When In5NP3As (Imm2) is calculated with DFT (r2SCAN), the G$_{VRH}$ is 34.57 GPa, the modulus of elasticity (Hill average) is 89.84 GPa, the VRH Poisson's ratio is 0.299, the empirically estimated Vickers hardness is 5.220 GPa and the longitudinal sound speed in the polycrystalline material is 4.789 km/s.
When B$_2$NP (P3m1) is calculated with PET-OMat-S (machine-learned potential), the G$_{VRH}$ is 178.7 GPa, the modulus of elasticity (Hill average) is 417.5 GPa, the single-crystal elastic constant C11 is 423.6 GPa, the single-crystal elastic constant C12 is 78.49 GPa, the single-crystal elastic constant C13 is 75.21 GPa and the single-crystal elastic constant C33 is 604.1 GPa.
When Ce$_2$TiO$_6$ (P$\bar{3}$m1) is calculated with DFT (PBEsol), the G$_{VRH}$ is 82.11 GPa, the modulus of elasticity (Hill average) is 216.9 GPa, the single-crystal elastic constant C11 is 298.3 GPa, the single-crystal elastic constant C12 is 144.7 GPa and the single-crystal elastic constant C13 is 161.3 GPa.
We ran MACE-MPA-0 (machine-learned potential) on Li$_2$MgPb (Fm$\bar{3}$m) (in the Li$_2$CdPb lattice) and found that its G$_{VRH}$ is 12.17 GPa, its modulus of elasticity (Hill average) is 30.95 GPa, its single-crystal elastic constant C11 is 25.36 GPa, its single-crystal elastic constant C12 is 21.17 GPa, its single-crystal elastic constant C44 is 31.26 GPa and its VRH Poisson's ratio is 0.271.
We ran PET-OMat-S (machine-learned potential) on In$_4$PAs$_2$Sb (Amm2) and found that its G$_{VRH}$ is 23.60 GPa, its modulus of elasticity (Hill average) is 60.37 GPa, its VRH Poisson's ratio is 0.279, its empirically estimated Vickers hardness is 3.563 GPa, its longitudinal sound speed in the polycrystalline material is 3.857 km/s and its polycrystalline transverse sound velocity is 2.134 km/s.
We ran MACE-MPA-0 (machine-learned potential) on TiTa8AlC6 (P-6m2) and found that its G$_{VRH}$ is 114.4 GPa, its modulus of elasticity (Hill average) is 300.1 GPa, its single-crystal elastic constant C11 is 464.9 GPa, its single-crystal elastic constant C12 is 192.9 GPa, its single-crystal elastic constant C13 is 171.7 GPa and its single-crystal elastic constant C33 is 400.0 GPa.
We ran SevenNet-0 (machine-learned potential) on Mg2SSe (R3m) and found that its G$_{VRH}$ is 17.96 GPa, its modulus of elasticity (Hill average) is 48.06 GPa, its single-crystal elastic constant C11 is 77.84 GPa, its single-crystal elastic constant C12 is 36.19 GPa, its single-crystal elastic constant C13 is 31.75 GPa and its single-crystal elastic constant C33 is 89.59 GPa.
When cubic perovskite caesium lead iodide is calculated with PET-OMat-S (machine-learned potential), the G$_{VRH}$ is 6.49 GPa, the modulus of elasticity (Hill average) is 17.03 GPa, the single-crystal elastic constant C11 is 35.03 GPa, the single-crystal elastic constant C12 is 5.07 GPa, the single-crystal elastic constant C44 is 3.42 GPa and the VRH Poisson's ratio is 0.311.
When Mn$_6$SSe$_4$Te (P3m1) is calculated with PET-OMat-S (machine-learned potential), the G$_{VRH}$ is 11.75 GPa, the modulus of elasticity (Hill average) is 32.37 GPa, the single-crystal elastic constant C11 is 65.40 GPa, the single-crystal elastic constant C12 is 32.32 GPa, the single-crystal elastic constant C13 is 31.39 GPa and the single-crystal elastic constant C33 is 74.75 GPa.
We ran SevenNet-0 (machine-learned potential) on In2Ga3AlSb6 (P3m1) and found that its G$_{VRH}$ is 13.57 GPa, its modulus of elasticity (Hill average) is 36.54 GPa, its single-crystal elastic constant C11 is 56.49 GPa, its single-crystal elastic constant C12 is 31.61 GPa, its single-crystal elastic constant C13 is 28.90 GPa and its single-crystal elastic constant C33 is 65.14 GPa.
We ran PET-OMat-S (machine-learned potential) on Ti$_2$NbVO$_8$ (Pmmm) and found that its G$_{VRH}$ is 83.03 GPa, its modulus of elasticity (Hill average) is 219.8 GPa, its VRH Poisson's ratio is 0.324, its longitudinal sound speed in the polycrystalline material is 8.353 km/s, its polycrystalline transverse sound velocity is 4.265 km/s and its elastic Debye temperature θ$_D$ is 637.0 K.
We ran PET-OMat-S (machine-learned potential) on CaMgTa2N4 (I-4m2) and found that its G$_{VRH}$ is 138.2 GPa, its modulus of elasticity (Hill average) is 341.9 GPa, its single-crystal elastic constant C11 is 474.1 GPa, its single-crystal elastic constant C12 is 108.2 GPa, its single-crystal elastic constant C13 is 91.75 GPa and its single-crystal elastic constant C33 is 420.9 GPa.
We ran PET-OMAD-S (machine-learned potential) on K$_5$PS$_4$Cl$_2$ (Amm2) and found that its G$_{VRH}$ is 8.18 GPa, its modulus of elasticity (Hill average) is 20.65 GPa, its VRH Poisson's ratio is 0.263, its longitudinal sound speed in the polycrystalline material is 3.599 km/s, its polycrystalline transverse sound velocity is 2.042 km/s and its elastic Debye temperature θ$_D$ is 217.5 K.
When NbTaSi (Ima2) is calculated with MACE-MPA-0 (machine-learned potential), the G$_{VRH}$ is 106.9 GPa, the modulus of elasticity (Hill average) is 279.9 GPa, the VRH Poisson's ratio is 0.309, the longitudinal sound speed in the polycrystalline material is 6.130 km/s, the polycrystalline transverse sound velocity is 3.222 km/s and the elastic Debye temperature θ$_D$ is 423.7 K.
We ran PET-OMat-S (machine-learned potential) on BePr$_3$PS$_4$ (P$\bar{4}$3m) and found that its G$_{VRH}$ is 27.76 GPa, its modulus of elasticity (Hill average) is 73.37 GPa, its single-crystal elastic constant C11 is 96.82 GPa, its single-crystal elastic constant C12 is 54.17 GPa and its single-crystal elastic constant C44 is 33.13 GPa.
We ran PET-OMat-S (machine-learned potential) on PtAgCu3 (Cm) and found that its G$_{VRH}$ is 34.69 GPa, its modulus of elasticity (Hill average) is 96.36 GPa, its VRH Poisson's ratio is 0.389, its longitudinal sound speed in the polycrystalline material is 4.008 km/s, its polycrystalline transverse sound velocity is 1.710 km/s and its elastic Debye temperature θ$_D$ is 239.8 K.
When Sn$_3$P$_4$ (P6$_3$/m) is calculated with DFT-LDA, the G$_{VRH}$ is 13.90 GPa, the modulus of elasticity (Hill average) is 37.75 GPa, the single-crystal elastic constant C11 is 60.80 GPa, the single-crystal elastic constant C12 is 38.49 GPa, the single-crystal elastic constant C13 is 29.24 GPa and the single-crystal elastic constant C33 is 86.40 GPa.
When Ba2VNiO6 (P4/mmm) is calculated with PET-OMat-S (machine-learned potential), the G$_{VRH}$ is 71.30 GPa, the modulus of elasticity (Hill average) is 175.7 GPa, the single-crystal elastic constant C11 is 223.0 GPa, the single-crystal elastic constant C12 is 82.34 GPa, the single-crystal elastic constant C13 is 69.34 GPa and the single-crystal elastic constant C33 is 132.9 GPa.
We ran PET-MAD-S 1.6 (machine-learned potential) on Sn$_3$PtS$_8$ (R$\bar{3}$m) and found that its G$_{VRH}$ is 29.24 GPa, its modulus of elasticity (Hill average) is 72.66 GPa, its single-crystal elastic constant C11 is 84.93 GPa, its single-crystal elastic constant C12 is 26.01 GPa, its single-crystal elastic constant C13 is 23.95 GPa and its single-crystal elastic constant C33 is 107.6 GPa.
We ran PET-OMat-S (machine-learned potential) on Fe$_5$Pd$_2$PtNi$_2$ (P4mm) and found that its G$_{VRH}$ is 96.60 GPa, its modulus of elasticity (Hill average) is 238.2 GPa, its single-crystal elastic constant C11 is 319.7 GPa, its single-crystal elastic constant C12 is 26.88 GPa, its single-crystal elastic constant C13 is 105.2 GPa and its single-crystal elastic constant C33 is 223.3 GPa.
When orthorhombic strontium zirconium oxide (Pnma) is calculated with DFT (r2SCAN), the G$_{VRH}$ is 89.72 GPa, the modulus of elasticity (Hill average) is 226.9 GPa, the VRH Poisson's ratio is 0.264, the longitudinal sound speed in the polycrystalline material is 7.196 km/s and the polycrystalline transverse sound velocity is 4.073 km/s. In experiments on it, the Young's modulus is 170 GPa (perovskite) and the Poisson's ratio is 0.25.
When Sn$_2$SbBr (P$\bar{6}$m2) is calculated with PET-OMAD-S (machine-learned potential), the G$_{VRH}$ is 10.02 GPa, the modulus of elasticity (Hill average) is 27.54 GPa, the single-crystal elastic constant C11 is 43.07 GPa, the single-crystal elastic constant C12 is 29.70 GPa, the single-crystal elastic constant C13 is 33.24 GPa and the single-crystal elastic constant C33 is 56.36 GPa.
We ran PET-OMAD-S (machine-learned potential) on Si5Ge7P16 (P1) and found that its G$_{VRH}$ is 28.32 GPa, its modulus of elasticity (Hill average) is 71.49 GPa, its VRH Poisson's ratio is 0.262, its longitudinal sound speed in the polycrystalline material is 5.087 km/s, its polycrystalline transverse sound velocity is 2.888 km/s and its elastic Debye temperature θ$_D$ is 352.2 K.
We ran MACE-MPA-0 (machine-learned potential) on Sr2TiOsS6 (I4/m) and found that its G$_{VRH}$ is 27.28 GPa, its modulus of elasticity (Hill average) is 73.26 GPa, its single-crystal elastic constant C11 is 120.2 GPa, its single-crystal elastic constant C12 is 58.70 GPa, its single-crystal elastic constant C13 is 60.39 GPa and its single-crystal elastic constant C33 is 102.0 GPa.
When TaWRe (Amm2) is calculated with MACE-MPA-0 (machine-learned potential), the G$_{VRH}$ is 135.1 GPa, the modulus of elasticity (Hill average) is 359.0 GPa, the VRH Poisson's ratio is 0.328, the longitudinal sound speed in the polycrystalline material is 5.315 km/s, the polycrystalline transverse sound velocity is 2.687 km/s and the elastic Debye temperature θ$_D$ is 353.7 K.
We ran MACE-MPA-0 (machine-learned potential) on Al$_2$GaN$_3$ (P3m1) and found that its G$_{VRH}$ is 106.9 GPa, its modulus of elasticity (Hill average) is 266.1 GPa, its single-crystal elastic constant C11 is 334.0 GPa, its single-crystal elastic constant C12 is 120.2 GPa, its single-crystal elastic constant C13 is 76.94 GPa and its single-crystal elastic constant C33 is 347.4 GPa.
We ran PET-OMat-S (machine-learned potential) on In3Al4P3As4 (R3m) and found that its G$_{VRH}$ is 34.39 GPa, its modulus of elasticity (Hill average) is 87.25 GPa, its single-crystal elastic constant C11 is 113.9 GPa, its single-crystal elastic constant C12 is 40.18 GPa, its single-crystal elastic constant C13 is 32.82 GPa and its single-crystal elastic constant C33 is 126.5 GPa.
We ran EAM (force field) on CoPtCu2 (Pmmm) and found that its G$_{VRH}$ is 52.09 GPa, its modulus of elasticity (Hill average) is 141.8 GPa, its VRH Poisson's ratio is 0.361, its longitudinal sound speed in the polycrystalline material is 4.248 km/s, its polycrystalline transverse sound velocity is 1.979 km/s and its elastic Debye temperature θ$_D$ is 290.6 K.
When PtPdAu$_6$ (P4/mmm) is calculated with MACE-MPA-0 (machine-learned potential), the G$_{VRH}$ is 32.57 GPa, the modulus of elasticity (Hill average) is 91.08 GPa, the single-crystal elastic constant C11 is 175.8 GPa, the single-crystal elastic constant C12 is 135.7 GPa, the single-crystal elastic constant C13 is 136.3 GPa and the single-crystal elastic constant C33 is 176.1 GPa.
We ran SevenNet-0 (machine-learned potential) on MoSiC$_2$ (P$\bar{4}$m2) and found that its G$_{VRH}$ is 36.66 GPa, its modulus of elasticity (Hill average) is 103.2 GPa, its single-crystal elastic constant C11 is 305.8 GPa, its single-crystal elastic constant C12 is 98.23 GPa, its single-crystal elastic constant C13 is 164.8 GPa and its single-crystal elastic constant C33 is 222.6 GPa.
When wurtzite zinc(II) sulfide (starting prototype: wurtzite) is calculated with DFT (PBE), the G$_{VRH}$ is 32.66 GPa, the modulus of elasticity (Hill average) is 84.84 GPa, the single-crystal elastic constant C11 is 116.4 GPa, the single-crystal elastic constant C12 is 52.45 GPa and the single-crystal elastic constant C13 is 39.63 GPa. When ZnS (P63mc) is measured, the shear modulus is 33.3 GPa (single crystal), the Young's modulus is 87.3 GPa (single crystal), the C11 is 131.2 GPa, the C12 is 59 GPa (single crystal, ultrasonic) and the C13 is 50.9 GPa.
When SiGe (Cm) is calculated with DFT (PBEsol), the G$_{VRH}$ is 55.82 GPa and the modulus of elasticity (Hill average) is 136.4 GPa.